DFT results

Measurements on Sn3Ba (P63/mmc) find a volume of 30.93 Å³/atom (120 K, diffraction) and a formation enthalpy of -194.6 kJ/mol, or -0.5042 eV/atom. When hexagonal Sn₃Ba (P6₃/mmc, No. 194) (compare: mixture) is calculated with PBEsol, the GGA-PBEsol atomic volume is 30.41 Å3/atom and the formation energy calculated with the PBEsol functional is -0.526 eV per atom. We ran PBEsol on orthorhombic Rh₄As (Cmmm, No. 65) (compare: mixture) and found that its GGA-PBEsol atomic volume is 14.63 Å3/atom, its formation energy calculated with the PBEsol functional is -0.084 eV per atom and its maximum local magnetic moment (PBEsol) is 0.00 Bohr magnetons. When rhombohedral Co₂C₃N₆ (R3̄c, No. 167) (compare: elements) is calculated with PBEsol, the GGA-PBEsol atomic volume is 9.48 Å3/atom and the formation energy calculated with the PBEsol functional is 0.183 eV per atom. We ran PBEsol on CsCl-type CaPd (Pm-3m) (compare: structure) and found that its GGA-PBEsol atomic volume is 20.85 Å3/atom and its formation energy calculated with the PBEsol functional is -0.616 eV per atom. In the lab, AcCl3 (P63/m) shows a volume of 28.74 Å³/atom (diffraction). We ran PBEsol on hexagonal AcCl₃ (P6₃/m, No. 176) (compare: elements) and found that its GGA-PBEsol atomic volume is 28.13 Å3/atom and its formation energy calculated with the PBEsol functional is -2.584 eV per atom. We ran PBEsol on rhombohedral Mg₂LiNaCl₆ (R3, No. 146) (compare: mixture) and found that its GGA-PBEsol atomic volume is 20.91 Å3/atom and its formation energy calculated with the PBEsol functional is -1.878 eV per atom. Experimentally, Pt3Y (Pm-3m) has a volume of 16.93 Å³/atom (diffraction) and a formation enthalpy of -347.6 kJ/mol (direct synthesis calorimetry). We ran PBEsol on L12 Pt₃Y (Pm3̄m, No. 221) (compare: elements) and found that its GGA-PBEsol atomic volume is 16.76 Å3/atom and its formation energy calculated with the PBEsol functional is -0.991 eV per atom. Experimentally, ScS (Fm-3m) has a volume of 17.23 Å³/atom (diffraction) and a formation enthalpy of -413 kJ/mol (NaCl type, 298 K). We ran PBEsol on rock-salt ScS (compare: structure) and found that its GGA-PBEsol atomic volume is 17.04 Å3/atom and its formation energy calculated with the PBEsol functional is -2.009 eV per atom. When hexagonal BaGe₃ (P6₃/mmc, No. 194) (compare: mixture) is calculated with PBEsol, the GGA-PBEsol atomic volume is 24.59 Å3/atom and the formation energy calculated with the PBEsol functional is -0.436 eV per atom. When monoclinic CrCo₂O₆ (C2/m, No. 12) (compare: mixture) is calculated with PBEsol, the GGA-PBEsol atomic volume is 9.15 Å3/atom, the formation energy calculated with the PBEsol functional is -1.347 eV per atom and the maximum local magnetic moment (PBEsol) is 1.26 Bohr magnetons. When cubic PaSi₃ (Pm3̄m, No. 221) (compare: mixture) is calculated with PBEsol, the GGA-PBEsol atomic volume is 16.89 Å3/atom and the formation energy calculated with the PBEsol functional is -0.507 eV per atom. When hexagonal Pd₂Sr₂GeP (P6̄m2, No. 187) (compare: mixture) is calculated with PBEsol, the GGA-PBEsol atomic volume is 22.65 Å3/atom and the formation energy calculated with the PBEsol functional is -0.856 eV per atom. When hexagonal NiSrSb (P6̄m2, No. 187) (compare: mixture) is calculated with PBEsol, the GGA-PBEsol atomic volume is 24.50 Å3/atom and the formation energy calculated with the PBEsol functional is -0.644 eV per atom. In the lab, Cu2Sb (P4/nmm) shows a volume of 16.28 Å³/atom (diffraction) and a formation enthalpy of -2.74 kcal/mol (298 K). We ran PBEsol on cuprostibite (Cu₂Sb) (compare: elements) and found that its GGA-PBEsol atomic volume is 15.76 Å3/atom and its formation energy calculated with the PBEsol functional is 0.007 eV per atom. As measured, YC2 (I4/mmm) has a volume of 13.95 Å³/atom (diffraction) and a formation enthalpy of -91 kJ/mol (Knudsen effusion mass spectrometry at 2270-2550 K). We ran PBEsol on CaC2-type YC₂ (compare: mixture) and found that its GGA-PBEsol atomic volume is 13.46 Å3/atom and its formation energy calculated with the PBEsol functional is -0.219 eV per atom. In the lab, BaSi2 (P6/mmm) shows a volume of 26.87 Å³/atom (diffraction). In the lab, BaSi2 (Pnma) shows a formation enthalpy of -140 kJ/mol (powder, Knudsen effusion vapour pressures). When hexagonal BaSi₂ (P6/mmm, No. 191) (compare: structure) is calculated with PBEsol, the GGA-PBEsol atomic volume is 24.25 Å3/atom and the formation energy calculated with the PBEsol functional is -0.417 eV per atom.